Computed values

crystal & symmetry & case & theory & volume [Å³ per atom] & expt. \\
\hline
Mg$_{4}$Se$_{3}$O & P$\bar{4}$3m & - & HSE06 & 21.7 & - \\
LuPt$_{3}$B & P4mm & - & BEEF-vdW & 16.0 & - \\
Cd2Be2S3Se & Amm2 & at 2.5 GPa & r²SCAN & 19.4 & - \\
RbNaZn2As2 & P-3m1 & - & r²SCAN & 24.8 & - \\
HfZrTa$_{2}$Si$_{2}$ & I4mm & - & GGA-PBEsol & 17.6 & - \\
BaPdZn$_{2}$Ga & Imm2 & under 2 GPa & rev-vdW-DF2 & 21.3 & - \\
Cu$_{2}$SiO$_{4}$ & I$\bar{4}$2d & - & r²SCAN & 11.2 & - \\
Ca2Pd3In & R-3m & - & MS-B86bl & 20.5 & - \\
Ga$_{3}$SbN$_{3}$As & P3m1 & - & r²SCAN-L & 16.0 & - \\
V$_{2}$WTi & Fm$\bar{3}$m & under 3 GPa & HSE06 & 14.3 & - \\
NiAuAgIn & I$\bar{4}$m2 & - & HISS & 16.3 & - \\
Sr$_{4}$LaZn & P4/mmm & - & GGA-PBEsol & 39.8 & - \\
ZrHf$_{3}$C$_{4}$ & Cmmm & - & GGA-PBEsol & 12.3 & - \\
In$_{2}$Ga$_{3}$Sb$_{5}$ & I$\bar{4}$m2 & - & r²SCAN & 31.3 & - \\
TaNbPd$_{2}$ & P4/mmm & - & SG4 & 15.8 & - \\
LaCoH$_{6}$ & R$\bar{3}$m & - & GAM & 8.9 & - \\
GdSeF & P4/nmm & - & GGA-PBEsol & 17.7 & - \\
WSi$_{5}$C$_{6}$ & P3m1 & - & AM05 & 10.7 & - \\
Ge$_{3}$Sn$_{6}$C & R3m & under 3 GPa & r²SCAN & 26.2 & - \\
Zr$_{2}$VSi$_{2}$Ge & Cmmm & - & r²SCAN+rVV10 & 16.5 & - \\
CoAlSb & F$\bar{4}$3m & - & r²SCAN & 16.6 & - \\
PbO2 & I41/amd & - & LDA & 15.5 & PbO2 (P42/mnm): volume = 13.88 Å³/atom (diffraction) \\
S & Cmme & - & HSE06+D3 & 26.2 & S (Fddd): volume = 25.76 Å³/atom (298 K, diffraction) \\
VPt & P4/mmm & - & LDA & 13.5 & volume = 14.08 Å³/atom (diffraction) \\